Compound & Space group & System & Functional & Remark & Result & experiment \\
\hline
ScIn2AlO6 & P-6m2 & - & PBE & - & CBM effective mass 0.27 m_e & - \\
ScNiO3 & P4mm & at 1.5 GPa & PBEsol & - & calculated Eg 0.00 eV & - \\
CdSnSe2 & P-6m2 & at 3 GPa & LDA & - & average volume per atom 28.4 Å^3/atom & - \\
Ni3IrSi8 & P4/mmm & - & SevenNet-l3i5 (machine-learned potential) & doubtful: it relaxed to a cell whose proportions differ from the given one's by over 8% & G_Hill 22.15 GPa; Young's modulus (Voigt–Reuss–Hill average) 63.60 GPa; elastic stiffness constant C11 195.8 GPa; elastic stiffness constant C12 133.4 GPa; elastic stiffness constant C13 160.2 GPa; elastic stiffness constant C33 195.1 GPa & - \\
Li2CO3 & C2/m & - & r2SCAN & - & calculated Eg 5.29 eV & Li2CO3 (C2/c): optical gap 7.5 eV (roughly, between 7.1 and 7.6 eV by the onset's assumed shape, at 295 K, by reflection electron energy loss spectroscopy) \\
YHF & F-43m & at 12 GPa & PBEsol & - & wavenumber of the lowest-lying optical phonon at the Brillouin zone centre (negative if imaginary) 369.5 cm^-1 & - \\
IrPtGeSi & Pm & - & PBEsol & - & ⟨d⟩ from the Ir site to its 10 NNs 2.660 Å & - \\
Sn3Ti3N8 & P-6 & - & PET-OMAD-S (machine-learned potential) & - & elastic stiffness constant C11 137.6 GPa; elastic stiffness constant C12 115.0 GPa; elastic stiffness constant C13 90.74 GPa; elastic stiffness constant C33 248.6 GPa; elastic stiffness constant C44 -19.40 GPa & - \\